compound  symmetry  case  functional  remark  result  lab value
Hf2RuZn  P4/mmm, tetragonal  -  PBEsol  -  atomic volume 17.0 A^3/atom  -
KNbO3  Amm2, orthorhombic  under biaxial strain of +1.6% in the (010) plane, other dimensions fixed  r2SCAN+D3(BJ)-ATM  without LO-TO splitting  highest phonon wavenumber at q = 0 (without LO–TO splitting) 608 1/cm  unstrained KNbO3 (orthorhombic perovskite, Amm2): highest zone-centre phonon = 600 cm⁻¹ (ceramic, 300 K, Raman)
PbCdSnS3  P3m1, trigonal  +0.75% isotropic strain within the (0001) plane  SevenNet-0 (machine-learned potential)  -  lowest zone-centre optic mode frequency (negative when imaginary) -28.74 1/cm  -
Zn3Cd2In2S8  F222, orthorhombic  -3.6% isotropic strain within the (001) plane  HSE06  -  atomic volume 22.7 A^3/atom  -
Zn2Si2Bi3Sb  C2, monoclinic  -  HSE06  -  E_f 0.13 eV/atom  -
Mg4SeTe3  R3m  -  HSE06  -  computed VBM–CBM gap 2.81 eV  -
wurtzite CdTe  -  -  PBEsol  -  computed direct gap E_g,dir 0.678 eV  CdTe (wurtzite, P63mc): band gap = 1.53 eV (nanostructure, micro-photoluminescence)
Ta5V  P4/mmm, tetragonal  -  HISS  -  lowest zone-centre optic mode frequency (negative when imaginary) 25.16 1/cm  -
rhombohedral Bi2Se3  -  -  GFN1-xTB (tight binding)  without LO-TO splitting  highest phonon wavenumber at q = 0 (without LO–TO splitting) 208 1/cm  highest zone-centre phonon = 177.7 cm⁻¹ (4 K, Raman scattering)
Ga6Se5S  P3m1, trigonal  -  rVV10  -  computed direct gap E_g,dir 0.373 eV  -
ordered Mg0.5Zn0.5Zr  P4mm, tetragonal  -  MACE-MPA-0 (machine-learned potential)  without LO-TO splitting  highest phonon wavenumber at q = 0 (without LO–TO splitting) 206 1/cm  -
ordered Ba2CuAs0.5P0.5  P2/m, monoclinic  -  PBEsol  -  atomic volume 35.2 A^3/atom  -
TiGeO4  I-4m2  -3.6% biaxial strain in the (110) plane, other dimensions held  SG4  -  strain energy per atom 40.81 meV/atom; mean in-plane stress σ_∥ (positive = tensile) -17.18 GPa  -
ordered Ge0.4Sn0.6  R3m, rhombohedral  +4.5% isotropic strain within the (0001) plane  r2SCAN  -  lowest zone-centre optic mode frequency (negative when imaginary) 30.86 1/cm  -
NaZr2N3  P-3m1, trigonal  -  PBEsol  -  computed VBM–CBM gap 1.79 eV  -
Pb6SeSTe4  C2/m, monoclinic  -  PET-MAD-S 1.6 (machine-learned potential)  -  E_f -0.57 eV/atom  -